MoNb11Sb4 (P-4m2, No. 115); r2SCAN; exothermicity of the H2 uptake reaction: 0.44 eV per molecule; H2 uptake by weight in the first reaction step: 0.44 %
KSrAs (P4/nmm), type: half-Heusler; the RPA on a second structure type (on r2SCAN's orbitals); relative total energy of the half-Heusler polymorph in the random-phase approximation: 25 meV atom⁻¹
BeTh2Si (Pmmm, No. 47); r2SCAN; crystallographic density Dx: 9.08 g/cm3; formation energy ΔEcp relative to the most competing phases: 67 meV atom⁻¹; cohesive energy per atom: 5.54 eV atom⁻¹; DOS at the Fermi level: 0.66 per eV per atom
MnLiPo2 (Pnnm, No. 58); r2SCAN; shear modulus μ: 17 GPa; tensile modulus: 43 GPa
IrP2O5 (P-1, No. 2); r2SCAN; formation energy from the elements: -1.72 eV atom⁻¹
SrB4O7 (P21212); G0W0 from r2SCAN; calculated Eg,dir − Eg (G0W0, no excitonic effects): 0.49 eV
HfNiYN3 (C2/m, No. 12); r2SCAN; V/N: 11.4 Å3/atom
VRhS4 (P-1, No. 2); r2SCAN+rVV10; formation energy from the elements: -0.74 eV atom⁻¹
Sn3PtO5 (P-3m1, No. 164); r2SCAN+rVV10; V/N: 13.9 Å3/atom
Ti3MnFe2N (Fd-3m); PBEsol; V/N: 11.6 Å3/atom
SrFe2Si2 (I4/mmm); PBEsol; crystallographic density Dx: 5.21 g/cm3; formation energy ΔEcp relative to the most competing phases: 90 meV atom⁻¹; DOS at the Fermi level: 0.70 per eV per atom
fcc Gd; r2SCAN; V/N: 34.8 Å3/atom; vs measured: Gd (P63/mmc): volume = 33.10 Å³/atom (diffraction)
TiAlSe3 (P6_3/mmc, No. 194); r2SCAN+rVV10 (remark: the magnetic order is undecided); magnetization M: 0.20 μB per atom
BeMgSiO4 (Pc, No. 7); r2SCAN; magnetization M: 0.00 μB per atom
ZrNb2N2 (P63/mmc), (10-10) surface; PBEsol; surface energy σ: 2.24 J/m²
CaB2TeO6 (P2_1/c, No. 14); r2SCAN; crystallographic density Dx: 3.83 g/cm3; formation energy ΔEcp relative to the most competing phases: 70 meV atom⁻¹; cohesive energy per atom: 5.69 eV atom⁻¹
RuY3Sb4 (R-3m, No. 166), spin-unpolarized; r2SCAN+rVV10; formation energy from the elements: -0.99 eV atom⁻¹
InRbGeCl6 (R3, No. 146); the learned potential PET-MAD, at its own relaxed structure and not DFT's; MLIP-relaxed volume: 32.18 Å3/atom; E_f (MLIP energies, MLIP-relaxed geometries): -1.387 eV atom⁻¹; machine-learned force field energy above the hull of competing phases at MLFF-optimised geometries: 76 meV atom⁻¹
MoAgAsS (Pmn21), (021) surface; r2SCAN+rVV10; surface energy σ: 1.21 J/m²
WSbO5 (C2/c, No. 15); r2SCAN+rVV10; crystallographic density Dx: 7.24 g/cm3; formation energy ΔEcp relative to the most competing phases: 52 meV atom⁻¹; cohesive energy per atom: 5.59 eV atom⁻¹
Ti2GeWN6 (Pc, No. 7); r2SCAN; V/N: 12.3 Å3/atom
VPdCuP2 (C2/m); r2SCAN+rVV10; calculated bandgap: 0.00 eV
TiMg3ScSb4 (P3, No. 143); r2SCAN+rVV10; crystallographic density Dx: 4.58 g/cm3; formation energy ΔEcp relative to the most competing phases: 58 meV atom⁻¹; cohesive energy per atom: 3.46 eV atom⁻¹; DOS at the Fermi level: 0.16 per eV per atom
Ni10Si3O16 (R-3m, No. 166); r2SCAN+U (remark: the magnetic order is undecided); maximum atomic magnetic moment μ_max: 1.72 μB; Js: 0.34 T; ferromagnetic stabilization energy relative to the lowest competing magnetic order: -58.7 meV per magnetic atom